Simulation summary

Within PET-OMat-S+D3(BJ) (machine-learned potential), the point defect P$_{Se}$ in MgZn$_2$S$_2$Se in P3m1 (biaxially strained by +1.5% in the ordered crystal's own (0001) plane, 1 out of 4) is found to have a ΔE$_{sub}$ of 1.88 eV.

Within PBEsol, Al$_2$In$_2$PAs$_3$ in Pm is found to have a density of 4.549 g/cm^3, a mean nearest-neighbor separation of 2.467 Å, a unit-cell parameter a of 6.763 Å, a length of lattice vector b of 4.096 Å, a cell length c of 7.108 Å and a β (conventional cell) of 90.14 deg.

Within vdW-DF-C09, RuCo$_2$ in P$\bar{3}$m1 is found to have an average DOS within approximately ±0.2 eV of the Fermi level of 1.526 states/eV per atom, a Fermi velocity averaged over the Fermi surface of 3.133 10⁵ m/s, an electron spin polarization in an energy window around E$_F$ of -23.57 % and a maximum local spin moment of 1.374 Bohr magnetons.

Within r²SCAN, a BeCd$_4$Se$_2$Te$_3$(010) slab in Cm (film 8.7 angstroms in thickness) is found to have an electron affinity χ of 3.77 eV.

Within HSE06, TiGe$_2$O$_6$ in C2 is found to have a calculated direct band gap of 6.088 eV.

The (100) surface of rutile VO2 in P42/mnm (4.6 Å film) was studied in PBE, where its surface energy σ equals 0.58 J/m2.

The (100) surface plane of Pt$_2$Si (diplatinum silicide) in I4/mmm (film 3.9 angstroms in thickness) was studied in SevenNet-l3i5 (machine-learned potential) (remark: doubtful), where its surface energy σ equals 1.25 J/m2.

Within LDA, the point defect Ga$_{Sn}$ in ordered Sn$_{0.25}$Si$_{0.25}$Ge$_{0.5}$ in P3m1 (1-in-9 replacement) is found to have an average DOS within approximately ±0.4 eV of the Fermi level of 0.102 states/eV per atom.

Within PET-OMat-S (machine-learned potential), the neutral point defect v$_{Ga}$ (site 1 of 4) in InGa$_2$N$_3$ in P3m1 (relative to the pure elements, supercell of 36 atoms) is found to have a formation energy E$_f$ of 6.57 eV.

Within PBE, the (001) surface of AuInSn in C2/m (17.4 Å film) is found to have a calculated E$_{gap}$ of 0.00 eV.

Within PBE, a L10 iron platinum(110) slab in P4/mmm (film 9.5 angstroms in thickness) is found to have an E$_{vac}$ − E$_F$ of 4.91 eV.

The (11-20) surface of SrAu2 in P6/mmm (12.0 Å film) was studied in PBE, where its average DOS within approximately ±0.2 eV of the Fermi level equals 0.289 states/eV per atom.

a CoFe(11$\bar{2}$0) slab in R$\bar{3}$m (film 6.4 angstroms in thickness) was studied in PBE, where its E$_{vac}$ − E$_F$ equals 4.23 eV.

In the lab, Al0.2Ga0.8As (alloy, F-43m) shows a band gap of 1.76 eV (film, low temperature, -400 mV bias, photocurrent onset). Within PBEsol, Ga4AlAs5 in Cm is found to have a calculated E$_{gap}$ of 0.98 eV.

The point defect N$_{O}$ (6-fold site) in Na$_3$In$_2$CoO$_6$ in C2/m (N doping level: 16.7%) was studied in PBEsol, where its unit-cell parameter a equals 5.454 Å, its length of lattice vector b equals 9.463 Å, its cell length c equals 5.709 Å, its d$_{avg}$ (doped site to nearest atom) equals 1.823 Å and its ΔV$_{atom}$/V$_{atom}$ equals 1.413 %.

The point defect Al$_{Fe}$ in CaMgFeH$_6$ in F$\bar{4}$3m (1-in-4 replacement) was studied in mBJ, where its maximum local spin moment equals 0.255 Bohr magnetons.

Experiment gives YGa2 (P6/mmm) a volume of 21.05 Å³/atom (diffraction). YGa2 in P6/mmm was studied in SevenNet-0 (machine-learned potential), where its atomic volume equals 21.2 Å3/atom.

Within HSE06@PBE, an ordered GeS$_{0.5}$Te$_{0.5}$(010) slab in Cm (film 8.1 angstroms in thickness) is found to have a VBM depth below vacuum of 5.26 eV.

Measurements on SnO2 (P42/mnm) find an electron affinity of 4.8 eV. Within PBEsol, a tetragonal rutile tin dioxide(001) slab (film 8.0 angstroms in thickness) is found to have an electron affinity χ of 5.86 eV.

The point defect S$_{N}$ (next to 6 Hf) in Hf$_3$NbN$_4$ in Pm$\bar{3}$m (1-in-16 replacement) was studied in PBEsol, where its unit-cell parameter a equals 4.507 Å, its average distance from the dopant site to its 6 nearest neighbors equals 2.393 Å and its ΔV$_{atom}$/V$_{atom}$ equals 2.970 %.

SnPb3C2Ge2 in R3m was studied in PBEsol, where its formation energy equals 0.89 eV/atom.

Within PBE, In4As3N in Pm-3m (remark: doubtful) is found to have an average DOS within approximately ±0.4 eV of the Fermi level of 0.476 states/eV per atom.

Within CHGNet 0.3.0 (machine-learned potential), L12 PdNi$_3$ is found to have an atomic volume of 12.0 Å3/atom.

The point defect Mn$_{Ag}$ in AgIn$_3$ in P6$_3$/mmc (1-in-6 replacement) was studied in PW91 (remark: doubtful: it includes the strain energy of another functional's geometry), where its ΔE$_{sub}$ equals 0.94 eV.